PBE predicts that BaSnGe<sub>2</sub> (001) (Cmcm) (10.4 Å thick layer) (remark: doubtful: it includes the strain energy of another functional's geometry) has a specific surface energy of 0.30 J m⁻².
LDA gives a sheet of WMoS2Te2 (Cm) (1 layer) (remark: doubtful) an electron affinity χ of 4.92 eV.
PBE gives HgIn (11-20) (R-3m) (7.4 Å thick layer) a density of electronic states g(E) within roughly 0.2 eV on either side of the Fermi level of 0.474 states/eV per atom.
r2SCAN gives Mg<sub>3</sub>As<sub>2</sub>P<sub>4</sub> (P-43m) a density of electronic states g(E) within roughly 0.4 eV on either side of the Fermi level of 0.256 states/eV per atom.
vdW-DF-cx gives the (100) surface of monoclinic AlNbO4 (C2/m) (17.4 Å film) an ionization energy of 7.61 eV.
MACE-MPA-0 (machine-learned potential) gives Mg<sub>2</sub>HfZrO<sub>6</sub> (R3) a Voigt–Reuss–Hill shear modulus of 71.49 GPa, an aggregate Young's modulus Y (VRH) of 183.4 GPa, a largest normal-mode wavenumber at the simulation cell's Brillouin-zone center of 633.0 cm⁻¹, a mixing enthalpy with respect to R-3 MgHfO<sub>3</sub> and R-3 MgZrO<sub>3</sub> of 0.811 meV/atom, a VRH Poisson's ratio of 0.283 and a longitudinal sound velocity v<sub>l</sub> (polycrystalline) of 6.399 km s⁻¹.
PBEsol gives a neutral Al vacancy (next to 10 Al and 2 Cu) in Al2Cu (Pmmm) (36-atom cell, Al-rich) a formation energy of 0.55 eV.
PBE+D3(BJ) gives indium oxychloride (Pmmn) a lattice parameter along the a axis of 3.557 angstrom, a unit-cell edge length b of 4.105 angstrom, a cell length c of 8.087 angstrom, a crystallographic density D<sub>x</sub> of 4.676 g/cc, an average nearest-neighbor distance of 2.278 angstrom and an average layer spacing d<sub>avg</sub> of 8.087 angstrom. Measurements on it find a density of 4.64 g/cm³.
SCAN gives Si<sub>4</sub>Ge<sub>3</sub>C (P-43m) a density of electronic states g(E) within roughly 0.4 eV on either side of the Fermi level of 0.058 states/eV per atom.
PBE+D3 predicts that HgCd<sub>2</sub>S<sub>2</sub>Se (11-20) (P3m1) (4.2 Å thick layer) has an ionization energy of 5.67 eV.
EAM (force field) gives Fe3Ni5 (P2/m) a Voigt–Reuss–Hill shear modulus of 61.05 GPa and an aggregate Young's modulus Y (VRH) of 161.4 GPa.
PET-OMat-S (machine-learned potential) gives substitutional zirconium on the hafnium site (Zr<sub>Hf</sub>) (3-fold site) in epsilon-Hf<sub>3</sub>N<sub>2</sub> (site fraction 1/21) an energy of substitution of 0.03 eV.
PBE predicts that L12 Ni<sub>3</sub>Pd has a magnetic moment per atom of 0.61 μ_B/atom. In the lab, Ni0.75Pd0.25 (alloy, Fm-3m) shows a saturation moment per atom of 0.59 μB.
PBEsol predicts that the (001) surface of rutile-type ZrO2 (P42/mnm) (8.1 Å film) has an ionization energy of 5.19 eV.
PBE gives Ge substituting for B in In2BPAs2 (I-4m2) (1 in 5) an energy of substitution of -1.60 eV.
r2SCAN predicts that PbGe<sub>2</sub>C (P-6m2) has a density of electronic states g(E) within roughly 0.2 eV on either side of the Fermi level of 0.114 states/eV per atom.
PBE predicts that rock-salt tin(II) telluride (Fm-3m) has an incompressibility of 41 GPa. In the lab, SnTe (Fm-3m) shows a bulk modulus of 37.8 GPa (isotropic average of measured elastic constants).
PBEsol predicts that M-yttrium tantalate (010) (C2/c) (5.5 Å thick layer) has an ionization energy of 6.95 eV.
PW91 predicts that Cu3Ti-type Cu<sub>3</sub>Sn (100) (8.4 Å thick layer) has a calculated energy gap of 0.00 eV. As measured, bulk Cu3Sn (phase not stated) has a band gap of 0 eV (a metal, no gap).
PBE predicts that the (11-20) surface of MgZn4S5 (R3m) (3.9 Å film) has a specific surface energy of 0.33 J m⁻².
LDA gives a neutral arsenic monovacancy (V<sub>As</sub>) (next to 2 Al and 2 In) in In<sub>2</sub>AlAs<sub>3</sub> (I-4m2) (30-atom simulation cell) a calculated width of the largest electronic gap close to E<sub>F</sub> of 0.532 eV and a calculated energy gap between occupied and unoccupied states of 0.000 eV.
PBE gives Sn<sub>2</sub>Ge<sub>2</sub>SeTe<sub>3</sub> (Cm) a lattice parameter along the a axis of 14.44 angstrom, a unit-cell edge length b of 4.314 angstrom, a cell length c of 7.763 angstrom, a crystallographic density D<sub>x</sub> of 5.921 g/cc, an average nearest-neighbor distance of 2.873 angstrom and a β angle of the conventional unit cell of 101.6 °.
RPBE predicts that the (110) surface of Si (Ia-3) (14.1 Å film, hydrogen-capped) has an ionization energy of 4.24 eV.
PET-MAD-S 1.6+D3(BJ) (machine-learned potential) gives neutral antisite aluminum on the arsenic sublattice (Al<sub>As</sub>) (next to 2 Al and 2 Ga) in Ga<sub>2</sub>Al<sub>2</sub>PAs<sub>3</sub> (P-4m2) ((001) biaxial strain ε = +0.5% (indexed on the ordered crystal's axes), 32 atoms per cell, elemental reference states) a formation energy of 3.61 eV.